Simulation summary

Hf2ZrTiO8 (P2), neutral Zr-on-Hf antisite (site 2 of 2), 36-atom cell, from the pure elements / DFT-PBE (remark: doubtful: it includes the strain energy of another functional's geometry) / E_f 0.1 eV
trigonal Mo2SSeTe2 (P3m1, #156), neutral antisite sulfur on the selenium sublattice, calculated in a cell of 24 atoms / rev-vdW-DF2 / mean radial shift ⟨Δr⟩ of the defect's first neighbours (negative if inward) -0.030 Å / largest host-atom relaxation distance 0.031 Å
rhombohedral V2CoNiSi2 (R3m, #160), neutral nickel-site vacancy, 24-atom supercell, elemental reference states / LAK (remark: doubtful: it includes the strain energy of another functional's geometry) / E_f 0.5 eV
orthorhombic GeSe / MACE-MPA-0 (machine-learned potential) (remark: doubtful: it includes the strain energy of another functional's geometry) / ΔHf -0.2 eV per atom; vs lab value: formation enthalpy = -50.3 kJ/mol (298.15 K)
wurtzite MgO (11-20) surface, 5.0 Å thick / r²SCAN+D4 / γ_surf 1.6 J/m^2; vs lab value: MgO (Fm-3m): mean surface energy = 1 J/m² (298 K, in vacuum or inert gas)
cubic CdCuAl4O8 (F-43m, #216) / WC (remark: doubtful) / electronic DOS in a window of about ±0.4 eV centered on the Fermi energy 0.244 states/eV per atom / spin polarization ratio near the Fermi energy -77.02 %
clinoenstatite-type MgGeO3 (001) surface, 7.6 Å thick / DFT-PBEsol / E_vac − E_CBM 4.7 eV
alpha-quartz GeO2 (0001) surface (P3221, #154), 9.5 Å thick / PBE0@PBE / ionization energy 10.0 eV
tetragonal LiBeAs (100) surface (P4/nmm, #129), 3.7 Å thick / DFT-PBEsol / E_vac − E_CBM 2.5 eV
Mg3CdCu8 (P-4m2), neutral Mg vacancy (next to 12 Cu and 4 Mg), 24-atom cell, from the pure elements / LAK (remark: doubtful: it includes the strain energy of another functional's geometry) / E_f 1.4 eV
orthorhombic TiSiO4 (010) surface (Cmmm, #65), 12.7 Å thick / DFT-PBE / nearest-neighbor distance averaged over all atoms 1.819 Å / film thickness t from the outermost nuclear positions 12.09 Å / smallest interatomic separation 1.706 Å
tetragonal MgGeSi2N4 (I-4, #82) / DFT-PBE / D_calc 3.730 g/cm³ / nearest-neighbor distance averaged over all atoms 1.881 Å / lattice parameter a 4.849 Å / c 7.919 Å / average distance from Mg to its 4 nearest neighbors 2.196 Å / average distance from Ge to its 4 nearest neighbors 2.317 Å
trigonal Pt3SSe5 (P3m1, #156) / PBE+D3(BJ) / lattice parameter a 3.741 Å / c 14.31 Å
tetragonal Mg2Zn (101) surface (I4/mmm, #139), 12.4 Å thick / PET-OMAD-S (machine-learned potential) / γ_surf 0.9 J/m^2
B2Te5 (I4/m), Zn substituting for B, 12.5% Zn / DFT-PBE / lattice parameter a 7.924 Å / c 6.298 Å / avg. dopant–NN distance (4 neighbors) 2.625 Å / ΔV_atom/V_atom 0.720 %
Rh (001) surface, 9.5 Å thick / DFT-PBE (remark: doubtful: it includes the strain energy of another functional's geometry) / γ_surf 2.3 J/m^2
trigonal Sc2AlN3 (10-10) surface (P-3m1, #164), 13.4 Å thick / DFT (LDA) (remark: doubtful: it includes the strain energy of another functional's geometry) / γ_surf 3.4 J/m^2
rhombohedral TiCrC2 (R-3m, #166), neutral antisite titanium on the chromium sublattice, calculated in a cell of 28 atoms / DFT-PBEsol / mean radial shift ⟨Δr⟩ of the defect's first neighbours (negative if inward) 0.041 Å / largest host-atom relaxation distance 0.043 Å
hexagonal Pd3Zn (P63/mmc, #194), neutral hydrogen interstitial defect, calculated in a cell of 24 atoms / rev-vdW-DF2 (remark: doubtful) / electronic DOS in a window of about ±0.4 eV centered on the Fermi energy 0.798 states/eV per atom
ZrTiO4 (C2/m), (100) surface, 5.2 Å film / DFT-PBE / γ_surf 0.8 J/m^2
cubic LiPd2Sn (Fm-3m, #225) / DFT-r2SCAN / lattice parameter a 6.297 Å; vs lab value: a = 6.264 Å (Heusler L21, 300 K, powder XRD)
FeI2, gallium incorporated on the iron sublattice in a sheet, 25% Ga-doped, at an in-plane biaxial strain of +0.5% / DFT-PBEsol (remark: not the ground state) / spin polarization ratio near the Fermi energy -80.01 % / total spin moment per cell 11.51 Bohr magnetons / highest spin magnetic moment among all atomic sites 3.227 Bohr magnetons
TiO2 (Imma), N substituting for O (site 1 of 2), under +3% of biaxial strain in the (100) plane, 12.5% N / DFT-PBEsol / total spin moment per cell 1 Bohr magnetons / highest spin magnetic moment among all atomic sites 0.513 Bohr magnetons
orthorhombic Cs2PbSnI5Br (Pmmm, #47) / revPBE+D3(BJ) / atomic volume 47 Å3/atom